{"formula": "Fe2VSe4", "sg": "#12", "case": "sheet, 1 monolayer", "xc": "DFT (LDA)", "net moment [μB/atom]": 0.82}
{"formula": "GeCrTe3", "sg": "#148", "xc": "DFT (LDA)", "net moment [μB/atom]": 0.60, "experimental value": "saturation moment per atom = 0.6 μB (layered van der Waals honeycomb, single crystal, 2 K, isothermal magnetization)"}
{"formula": "CoNi", "sg": "#166", "case": "(10-10) face, 5.6 Å thin film", "xc": "AM05", "net moment [μB/atom]": 1.23}
{"formula": "CsVBr3", "sg": "#194", "case": "(11-20) face, 14.9 Å thin film", "xc": "DFT (PBE)", "remark": "not the ground state", "net moment [μB/atom]": 0.60}
{"formula": "rutile VO2", "sg": "P42/mnm", "case": "(001) surface, 5.6 Å film", "xc": "DFT (PBE)", "net moment [μB/atom]": 0.33}
{"formula": "titanium monoxide", "case": "(10-11) film, t ≈ 7 Å, outermost O atoms replaced with N", "xc": "DFT (PBEsol)", "net moment [μB/atom]": 0.04}
{"formula": "CoFe", "case": "(010) film, about 10 Å thick ({110} on the underlying cubic axes), with W for the outermost Fe", "xc": "DFT (PBE)", "net moment [μB/atom]": 1.35}
{"formula": "BaFeO3", "sg": "#221", "xc": "DFT (LDA)", "net moment [μB/atom]": 0.67, "experimental value": "saturation moment per atom = 0.7 μB (cubic perovskite, powder, in a saturating field, magnetisation)"}
{"formula": "chromium(II) selenide", "sg": "#194", "case": "(11-20) face, 3.7 Å thin film", "xc": "DFT (PBEsol)", "remark": "not the ground state", "net moment [μB/atom]": 1.40}
{"formula": "MgFeClBr3", "case": "sheet", "xc": "DFT (PBEsol)", "net moment [μB/atom]": 0.67}
{"formula": "MnAs2O6", "sg": "P-31m", "xc": "DFT (PBEsol)", "net moment [μB/atom]": 0.56}
{"formula": "fcc iron", "sg": "#225", "case": "(0 0 1) face, 3.5 Å thin film", "xc": "DFT (PBE)", "remark": "not the ground state", "net moment [μB/atom]": 2.78}
{"formula": "MnFePtNi", "sg": "#99", "case": "(1 1 0) face, 11.4 Å thin film", "xc": "DFT (PBEsol)", "net moment [μB/atom]": 1.89}
{"formula": "NiFe", "sg": "#166", "case": "(10-11) face, 6.4 Å thin film", "xc": "DFT (r2SCAN)", "net moment [μB/atom]": 1.78}
{"formula": "MnNiAlSi", "sg": "F-43m", "xc": "DFT (PBE)", "net moment [μB/atom]": 0.07}
{"formula": "TiAu2", "sg": "#139", "xc": "DFT (PBE)", "net moment [μB/atom]": 0.14}
{"formula": "La2MnGa6", "sg": "#225", "case": "(1 1 1) face, 5.1 Å thin film", "xc": "DFT (LDA)", "net moment [μB/atom]": 0.20}
{"formula": "CoCu2", "sg": "I4/mmm", "case": "(001) surface, 11.0 Å film", "xc": "DFT (LDA)", "net moment [μB/atom]": 0.49}
{"formula": "chromium niobate", "sg": "#119", "xc": "DFT (LDA)", "net moment [μB/atom]": 0.49}
{"formula": "FeMoSi2", "sg": "#4", "case": "(0 0 1) face, 4.7 Å thin film", "xc": "DFT (r2SCAN)", "net moment [μB/atom]": 0.79}
{"formula": "iron palladium", "sg": "#194", "case": "(10-10) face, 9.3 Å thin film", "xc": "r2SCAN+rVV10", "net moment [μB/atom]": 1.69}
{"formula": "FeNi2Zn", "sg": "Pmmm", "case": "(110) surface, 8.1 Å film", "xc": "DFT (PBE)", "net moment [μB/atom]": 0.92}
{"formula": "Co3Ir", "sg": "#194", "case": "(0001) face, 4.1 Å thin film", "xc": "DFT (PBE)", "net moment [μB/atom]": 1.54}
{"formula": "sodium chromium disulfide", "sg": "#164", "case": "(11-20) face, 3.5 Å thin film", "xc": "DFT (PBEsol)", "net moment [μB/atom]": 0.75}